Computed values

At the GGA-PBE level, PbS (P63/mmc) shows a shear modulus (VRH average) of 26.16 GPa, an E_VRH of 67.40 GPa, a relative energy (rocksalt phase = 0) of 60.58 meV atom⁻¹, an isotropic Poisson ratio (VRH) of 0.288, a longitudinal sound velocity vl (polycrystalline) of 3.475 km/s and a transverse acoustic velocity vT in polycrystalline form of 1.895 km/s. In experiments on PbS (Fm-3m), the Young's modulus is 70.4 GPa (ultrasonic pulse echo), the Poisson's ratio is 0.276 (isotropic average of measured elastic constants), the longitudinal speed of sound is 3.649 km/s (295 K, Voigt-Reuss-Hill average of measured elastic constants) and the transverse speed of sound is 1900 m/s (300 K, ultrasonic pulse-echo). In experiments on PbS (galena, Fm-3m), the shear modulus is 32.6 GPa (isotropic mean value for mineral).

At the Stillinger-Weber (force field) level, ordered ZnS₀.₅Se₀.₅ (R3m) shows a shear modulus (VRH average) of 34.29 GPa, an E_VRH of 90.49 GPa and an energy relative to the Cm phase of 3.32 meV atom⁻¹.

According to GGA-PBEsol, ordered Cd₀.₂₅Hg₀.₇₅Te (P4̄3m) has a shear modulus (VRH average) of 14.11 GPa, an E_VRH of 38.06 GPa, an elastic tensor component C11 of 52.59 GPa, an elastic tensor component C12 of 36.43 GPa, an elastic tensor component C44 of 20.50 GPa and an isotropic Poisson ratio (VRH) of 0.348.

At the optB86b-vdW level, zinc blende GaN (F4̄3m) shows a shear modulus (VRH average) of 104.5 GPa, an E_VRH of 262.8 GPa, an elastic tensor component C11 of 262.2 GPa, an elastic tensor component C12 of 140.2 GPa and an elastic tensor component C44 of 149.7 GPa. Measurements on GaN (F-43m) find a C11 of 285 GPa (4.7 K, picosecond acoustics). Measurements on GaN (F-43m) find a Young's modulus of 293 GPa (film, Berkovich nanoindentation), a C12 of 149 GPa (film, 515 nm, 295 K, surface Brillouin scattering) and a C44 of 157.7 GPa (film, 515 nm, 295 K, surface Brillouin scattering). Measurements on GaN (P63mc) find a shear modulus of 118 GPa.

According to PET-MAD-S 1.6 (machine-learned potential), Cd2Zn3S3Se2 (R3m) has a shear modulus (VRH average) of 23.10 GPa and an E_VRH of 61.58 GPa.

At the PET-MAD-S 1.6 (machine-learned potential) level, Mg6S4SeTe (P3m1) shows a shear modulus (VRH average) of 19.07 GPa, an E_VRH of 50.90 GPa, an elastic tensor component C11 of 78.13 GPa, an elastic tensor component C12 of 41.67 GPa, an elastic tensor component C13 of 33.37 GPa and an elastic tensor component C33 of 88.51 GPa.

According to GGA-PBE, Au₂ScGaO₄ (P3̄m1) has a shear modulus (VRH average) of 47.25 GPa, an E_VRH of 127.5 GPa, an elastic tensor component C11 of 197.6 GPa, an elastic tensor component C12 of 79.41 GPa, an elastic tensor component C13 of 100.0 GPa and an elastic tensor component C33 of 372.8 GPa.

At the MACE-MPA-0 (machine-learned potential) level, Y₂ScGaN₄ (R3m) shows a shear modulus (VRH average) of 81.25 GPa, an E_VRH of 210.8 GPa, an elastic tensor component C11 of 302.6 GPa, an elastic tensor component C12 of 122.3 GPa, an elastic tensor component C13 of 93.19 GPa and an elastic tensor component C33 of 337.0 GPa.